Calculated properties

Within r²SCAN, NdCu₂Zn₂Ga₄ (space group P4/mmm) is found to have a volume of 16.2 Å^3/atom.
Within r²SCAN+rVV10, ordered Cs₀.₅Li₀.₅MnSb (space group P4mm) is found to have a computed energy band gap of 0.51 eV.
Within PBE, Sc2V3Si4 (space group P21/c) is found to have a volume of 15.0 Å^3/atom.
ThMnNi4 (space group Cmmm) was studied in r²SCAN, where its decomposition energy ΔEd (compound minus competing phases) equals -16 meV per atom and its DOS at EF equals 0.48 per eV per atom.
CrAsTe (space group Pmn2₁) was studied in PBE, where its largest site-resolved magnetic moment equals 2.75 Bohr magnetons, its saturation magnetic polarisation Js equals 0.52 T, its absolute spin polarisation at the Fermi level equals 38 % and its energy advantage of parallel spin alignment over the best alternative arrangement equals 9.9 meV per magnetic atom.
CoTeO₃ (space group Pnma) (kelvin: 600) was studied in PBEsol+DMFT on the frontier bands at 600 K, paramagnetic, where its Eg from paramagnetic frontier-band DMFT equals 1.7 eV, its single-axis long-lived local moment of the paramagnetic phase with the frontier bands treated in DMFT equals 3 Bohr magnetons and its z component of the instantaneous local moment in frontier-band DMFT equals 2.99 Bohr magnetons.
Within r²SCAN, In2ZrBr6 (space group P4/mnc) is found to have a net magnetization of 0.00 μ_B/atom.
HfV₂ (space group I4₁/amd) was studied in r²SCAN, where its volume equals 16.8 Å^3/atom. In the lab, HfV2 (Fd-3m) shows a volume of 16.54 Å³/atom (diffraction).